Computed values

- orthorhombic In3Sn [Cmmm], -1.5% biaxial strain in the (010) plane: PET-OMAD-S (machine-learned potential) (remark: doubtful: it relaxed to a cell whose proportions differ from the given one's by over 8%; without LO-TO splitting) maximum zone-center phonon frequency (no LO-TO splitting) 110 cm-1
- hexagonal BaO3Re [P6_3/mmc]: GGA-PBEsol crystallographic density Dx 8.369 g/cm3, mean nearest-neighbor separation 2.174 Å, lattice parameter along the a axis 5.671 Å, unit-cell edge length c 5.293 Å, average of the 6 shortest interatomic distances from the Re site 2.008 Å
- tetragonal CsF6NaRbSc [P4_2/mmc]: rev-vdW-DF2 E − E(F-43m ordering) -1.375 meV/atom
- Cu2In2O5 [P63/mmc]: MACE-MPA-0 (machine-learned potential) bulk modulus B0 125 GPa
- Mo2Se3Te [P3m1], -1% biaxial strain in the (0001) plane: r²SCAN hole effective mass (harmonic mean over directions) 1.219 mₑ
- BaPbZr2O6 [Amm2], +2.4% biaxial strain in the (001) plane, other dimensions held: GGA-PBEsol (remark: doubtful) strain-induced change in total energy 17.63 meV/atom
- monoclinic Ag2CdSe4Si [C2]: GGA-PBEsol volume per atom 25.0 Å³ per atom
- rhombohedral Fe2O3 [R-3c], -1% uniaxial strain along [11-20]: rigid-ion Morse (force field) strain-induced change in total energy 0.849 meV/atom, σ (uniaxial, tension positive) -2.848 GPa
- trigonal B2CaI8 [P-3m1]: vdW-DF hole effective mass (harmonic mean over directions) 1.157 mₑ
- trigonal HgPbS2 [P3m1]: r2SCAN+D3(BJ) (remark: doubtful) volume per atom 29.1 Å³ per atom
- rhombohedral BiNa2O6Sb [R3], +2% biaxial strain in the (0001) plane: GGA-PBE computed electronic band gap 1.22 eV
- w-InN: SevenNet-0+D3(BJ) (machine-learned potential) volume per atom 15.7 Å³ per atom; vs experiment: volume = 15.39 Å³/atom (diffraction)
- orthorhombic ordered Cu3Sn0.5Si0.5 [Pmm2], +2.4% uniaxial strain along [010]: GGA-PBEsol lattice parameter along the a axis 4.107 Å, b 5.603 Å, unit-cell edge length c 4.462 Å, crystallographic density Dx 8.538 g/cm3, mean nearest-neighbor separation 2.534 Å, shortest Cu–neighbor distance in the first coordination shell 2.505 Å
- InGaN2 [P3m1], -1% uniaxial strain along [11-20]: GFN1-xTB (tight binding) frequency of the lowest Γ-point optical mode (negative values denote imaginary frequencies) 78.74 cm-1
- B2 CoFe [Pm-3m]: DFT-LDA near-Fermi-level density of states (DOS, window half-width ≈ 0.2 eV) 0.964 states/eV per atom, ⟨vF⟩ 3.159 10⁵ m/s, spin polarization near the Fermi level -66.27 %, maximum site-projected spin moment 2.623 μ_B; vs experiment: ordered moment = 2.9 μB (for Fe, ordered alloy, neutron diffraction and magnetometer)
- MnFe4Co3 [Pm], -0.5% uniaxial strain along [001]: GGA-PBEsol volume per atom 11.1 Å³ per atom